Calculated properties

YNbO4 (space group P21/c), -1.5% biaxial strain in the (100) plane, other dimensions held by PBEsol => theoretical energy band gap 2.3 eV [experiment: unstrained YNbO4 (monoclinic fergusonite, C2/c): band gap 4.55 eV (powder, UV-vis diffuse reflectance)]
Co5Ge6HfNi (space group #35) by r2SCAN (remark: doubtful: the run may have ended in a false, metastable or unconverged electronic or spin state) => net magnetic moment μ 0.3 μB per atom
PtTe2, sheet, +0.75% uniaxial strain along a shortest lattice vector by r2SCAN => directional harmonic mean hole mass ⟨1/m_h*⟩⁻¹ 0.475 m_e, energy difference ΔE with respect to the unstrained lattice 0.348 meV per atom, uniaxial stress (tension positive) 0.520 N/m
Cr11Ge5Mn4 (space group #166) by PBE => net magnetic moment μ 1.0 μB per atom
hexagonal close-packed Cd, -2% biaxial strain in the (0001) plane by MACE-MPA-0 (machine-learned potential) => energy difference ΔE with respect to the unstrained lattice 5.187 meV per atom, average of the two in-plane principal stresses (tension taken as positive) -1.942 GPa
Ba2BiS6Sb (space group #12), +4.5% uniaxial strain along [100] by WC (remark: doubtful) => DOS near E_F (about ±0.2 eV) 0.223 states/eV per atom
δ-NTi, +2.25% biaxial strain in the (001) plane, other dimensions held by MEAM (force field) (remark: without LO-TO splitting) => highest Γ-point phonon frequency 488 1/cm
BiO6Pb2Ta (space group #38), +2.25% shear strain between [001] and [100] by r2SCAN => effective mass of electrons 0.57 m_e
Cl5IK2PbSn (space group #47) by LDA => effective mass of electrons 0.21 m_e
AlAsCuI (space group #160) by PBE+D3(BJ) => DOS near E_F (about ±0.2 eV) 0.355 states/eV per atom, mean magnitude of the group velocity on the Fermi surface 7.216 10⁵ m/s
BiSbSe3 (space group #12) by r²SCAN+rVV10 => theoretical energy band gap 0.3 eV
CNNb2 (space group #123), +4.5% uniaxial strain along [100], other dimensions held by PBE => DOS near E_F (about ±0.2 eV) 0.482 states/eV per atom, mean magnitude of the group velocity on the Fermi surface 7.342 10⁵ m/s, energy difference ΔE with respect to the unstrained lattice 33.23 meV per atom, σ (uniaxial, tension positive) 20.24 GPa
TiO2 (space group Pca21), at 7.5 GPa by CHGNet 0.3.0 (machine-learned potential) (remark: doubtful: this method may have relaxed the cell to another structure than the given one) => enthalpy relative to the P21/c phase -23.15 meV per atom
delta-HfN, -1.5% biaxial strain in the (001) plane by r2SCAN => DOS near E_F (about ±0.2 eV) 0.283 states/eV per atom, mean magnitude of the group velocity on the Fermi surface 11.38 10⁵ m/s
Au2CuSn3 (space group C2/m), -1.2% biaxial strain in the (100) plane by PET-MAD-S 1.6 (machine-learned potential) => energy difference ΔE with respect to the unstrained lattice 2.311 meV per atom, average of the two in-plane principal stresses (tension taken as positive) -1.436 GPa
HfMoN2 (space group #187) by r²SCAN+SOC => ΔE_f -1.0 eV/atom
cubic Li2S, +3.6% biaxial strain in the (110) plane by PBE (remark: without LO-TO splitting) => highest Γ-point phonon frequency 366 1/cm [experiment: unstrained Li2S (Fm-3m): highest zone-centre phonon 373 cm⁻¹ (powder, Raman spectroscopy)]
SrPbTiSnO6 (space group Pmm2), -1.5% biaxial strain in the (001) plane by LDA => cell parameter a 5.474 Å, b-axis length 5.483 Å, lattice constant c 4.101 Å, volumetric mass density 7.521 g/cm^3, mean nearest-neighbor separation 2.037 Å, shortest bond length from Sr to its first coordination sphere 2.623 Å
Ag6BrClO2 (space group #123) by PBE => volumetric mass density 7.002 g/cm^3, mean nearest-neighbor separation 2.453 Å, cell parameter a 4.554 Å, lattice constant c 9.088 Å, Ag-site bond length averaged over the 2 nearest neighbours 2.276 Å
As3BGaSc (space group #186) by LDA => theoretical energy band gap 0.0 eV
CoRh (space group #74) by PBE (remark: doubtful: it includes the strain energy of another functional's geometry) => ΔE vs. R-3m order 0.186 meV per atom
ordered Hf0.5Zr0.5C (space group #123) by WC => DOS near E_F (about ±0.2 eV) 0.145 states/eV per atom
BiSbSTe2 (space group Cm), -1.6% biaxial strain in the (100) plane by PET-OMat-S+D3(BJ) (machine-learned potential) => energy difference ΔE with respect to the unstrained lattice 2.609 meV per atom, average of the two in-plane principal stresses (tension taken as positive) -0.877 GPa
LaAgTi2O6 (space group P4/mmm), +3.6% biaxial strain in the (001) plane by HSEsol => theoretical energy band gap 3.1 eV